When PbZrO3 (Pbam) is measured, the volume is 14.25 Å³/atom (300 K, diffraction).
Task: estimate the DFT (LDA) result for tetragonal PbZrO3 [P4mm, No. 99].
Answer: atomic volume 14.0 Å3/atom

Q: What does rev-vdW-DF2 give for monoclinic ordered W0.5Mo0.5O3 [P2_1/m, No. 11] (-0.8% axial strain in the [010] direction)?
A: The atomic volume is 12.8 Å3/atom.

Task: estimate the PET-OMat-S (machine-learned potential) result for monoclinic Al8C3Si3 [Cm, No. 8] (+2% (001) biaxial strain).
Answer: atomic volume 16.4 Å3/atom

Task: estimate the PBE+D3(BJ) result for CuAu-I ordered In0.5Ga0.5As [P-4m2, No. 115].
Answer: atomic volume 25.8 Å3/atom

Q: What does PET-OMAD-S (machine-learned potential) give for orthorhombic TiTa [Cmmm, No. 65] (-1.6% axial strain in the [100] direction)?
A: The atomic volume is 17.0 Å3/atom.

Q: What does DFT (LDA) give for monoclinic Sb4As3I3 [C2/m, No. 12] (+1% (001) biaxial strain)?
A: The atomic volume is 29.5 Å3/atom.

Q: What does DFT-PBE give for GaAl2PAs2 [I-4m2] (+1% biaxial strain in the (001) plane)?
A: The atomic volume is 22.9 Å3/atom.

Q: What does DFT-PBEsol give for orthorhombic PtNiGe2 [Pmc2_1, No. 26] (-1% axial strain in the [001] direction)?
A: The atomic volume is 14.6 Å3/atom.

Q: What does PBE+U give for tetragonal K4CuNiF8 [P4/mmm, No. 123]?
A: The atomic volume is 15.8 Å3/atom.

Task: estimate the DFT-PBEsol result for Ruddlesden-Popper Sr2ZrO4 [I4/mmm].
Answer: atomic volume 15.3 Å3/atom

Q: What does vdW-DF-cx give for monoclinic SnCl4 [P2/c, No. 13]?
A: The atomic volume is 26.9 Å3/atom.

Task: estimate the DFT-PBEsol result for AuNbP2 [R-3m].
Answer: atomic volume 16.1 Å3/atom

Q: What does rev-vdW-DF2 give for monoclinic ordered MoS0.25Te1.75 [Cm, No. 8] (-2% (001) biaxial strain)?
A: The atomic volume is 23.7 Å3/atom.

Task: estimate the GFN1-xTB (tight binding) result for monoclinic Si2GeN4 [P2_1/m, No. 11] (+2% axial strain in the [010] direction).
Answer: atomic volume 12.0 Å3/atom

Experiment gives SiC (R3m) a volume of 10.34 Å³/atom (diffraction).
Task: estimate the PBE+D3(BJ) result for hexagonal SiC [P6_3/mmc, No. 194].
Answer: atomic volume 8.3 Å3/atom

Q: What does DFT-PBEsol give for InAl7N8 [P4/mmm] (+3% biaxial strain in the (001) plane)?
A: The atomic volume is 9.3 Å3/atom.